Q: What does r2SCAN+rVV10 give for Ge1 I4 Mn1 [C2/m]?
A: The mean atomic volume is 34.6 Å³/atom.

Q: What does rigid-ion Morse (force field) give for 2H-ScCuO<sub>2</sub> [P6<sub>3</sub>/mmc]?
A: The mean atomic volume is 12.7 Å³/atom.
When ScCuO2 (P63/mmc) is measured, the volume is 12.79 Å³/atom (250 K, diffraction).